DFT results

When tetragonal BiZrSc [No. 129] is calculated with hybrid DFT (HSE06), the E_form is -0.61 eV atom⁻¹.
We ran DFT (r2SCAN) on rhombohedral SnPb4Se2Te3 [No. 160] (at 1 GPa) and found that its average volume per atom is 31.5 Å³/atom.
When tetragonal In2CaTe4 [No. 97] (-3% biaxial strain in the (001) plane) is calculated with revTPSS (remark: doubtful), the electron effective mass m* is 0.26 m_e.
When tetragonal InVHf2 [No. 123] is calculated with DFT (PBEsol), the calculated bandgap is 0.00 eV.
When orthorhombic AuBa2N [No. 63] is calculated with MACE-MPA-0 (machine-learned potential), the incompressibility is 36 GPa.
We ran DFT (PBEsol) on Nb3Mo2VC2N4 [Cm] and found that its E_form is -0.73 eV atom⁻¹.
When MoNi3 [Pmmn] is calculated with hybrid DFT (HSE06), the DOS within ~0.2 eV of E_F is 0.463 states/eV per atom, the shear modulus (VRH average) is 102.2 GPa, the Young's modulus (Voigt–Reuss–Hill average) is 270.5 GPa, the Poisson's ratio ν_H in the Hill approximation is 0.324, the longitudinal wave velocity of the polycrystalline aggregate is 6.300 km/s and the polycrystalline transverse sound velocity is 3.215 km/s.
When orthorhombic CuAgPdS4 [No. 74] (at 6 GPa) is calculated with DFT (r2SCAN) (remark: doubtful: the average over energy may be far from the value at the Fermi level itself, and can even change the other way), the DOS within ~0.4 eV of E_F is 0.413 states/eV per atom.
When RbBrF2 [R-3m] (on the lattice of CsBrF2) is calculated with hybrid DFT (HSE06), the average nearest-neighbour interatomic distance is 2.237 Å and the average nearest-neighbor distance at the 6-coordinate Rb site is 3.045 Å.
When D019 Ir3W (+1.6% biaxial strain in the (11-20) plane, other dimensions held) is calculated with MS2, the DOS within ~0.2 eV of E_F is 0.559 states/eV per atom.
We ran DFT (r2SCAN) on rhombohedral Sb4Te3 [No. 166] and found that its average volume per atom is 33.3 Å³/atom.
When CuSc2AlO5 [P3m1] (on the lattice of CuGa2AlO5) is calculated with r²SCAN+rVV10, the average nearest-neighbour interatomic distance is 1.955 Å and the average nearest-neighbor distance at the 3-coordinate Sc site is 1.926 Å.
We ran DFT (r2SCAN) on rhombohedral AlIn2TiO6 [No. 146] and found that its DOS within ~0.2 eV of E_F is 0.435 states/eV per atom, its spin polarization near E_F is 94.39 % and its largest local magnetic moment (spin contribution) is 0.783 μB.
We ran DFT (PBEsol) on tetragonal Pd8Mn [No. 139] and found that its min. optical phonon freq. at Γ (imag. as negative) is 122.3 cm⁻¹.
We ran PET-MAD-S 1.6+D3(BJ) (machine-learned potential) on orthorhombic AlB3N4 [No. 44] and found that its average volume per atom is 10.8 Å³/atom.
When rhombohedral NbScPbBaO6 [No. 146] is calculated with DFT (PBEsol), the calculated bandgap is 2.81 eV.
When triclinic H3Se2 [No. 1] (at 4 GPa) is calculated with r²SCAN+D3(BJ), the average volume per atom is 13.4 Å³/atom.
When monoclinic SnCaCl4 [No. 12] is calculated with HSE06+BSE, the electron–hole binding energy of the lowest direct excitonic state is 0.471 eV, the energy of the lowest optically active exciton is 3.455 eV and the refractive index at 589 nm including excitonic effects is 2.178.
We ran rVV10 on C5H9NO6S [P-1] and found that its average volume per atom is 9.6 Å³/atom. Experimentally, it has a volume of 10.08 Å³/atom (295 K, diffraction).
When PbRhO3 [P63/mmc] is calculated with MS-B86bl, the reflectance (589 nm) is 23.66 %, the index of refraction at 589 nm is 2.669, the Im(ñ) at 589 nm is 0.724, the index of refraction at 193 nm is 1.547 and the Im(ñ) at 193 nm is 2.249.
When orthorhombic Pd3NiZr4P4 [No. 42] is calculated with r²SCAN+rVV10, the DOS within ~0.4 eV of E_F is 0.494 states/eV per atom.
We ran WC on Ba4Al6O12Se [I-43m] (remark: doubtful: it includes the strain energy of another functional's geometry) and found that its E_form is -2.97 eV atom⁻¹.
We ran PET-MAD-S 1.6+D3(BJ) (machine-learned potential) on rhombohedral Al4CdSb4Se [No. 160] (+2.4% uniaxial strain along [11-20], other dimensions held) and found that its strain energy E_s is 4.658 meV/atom and its longitudinal stress in uniaxial tension (+) or compression (−) is 2.103 GPa.
When BeCo2Si [P4/mmm] is calculated with vdW-DF2, the single-crystal elastic constant C13 is 131.2 GPa, the single-crystal elastic constant C33 is 317.8 GPa, the single-crystal elastic constant C44 is 114.3 GPa, the Poisson's ratio ν_H in the Hill approximation is 0.289, the longitudinal wave velocity of the polycrystalline aggregate is 7.023 km/s and the polycrystalline transverse sound velocity is 3.827 km/s.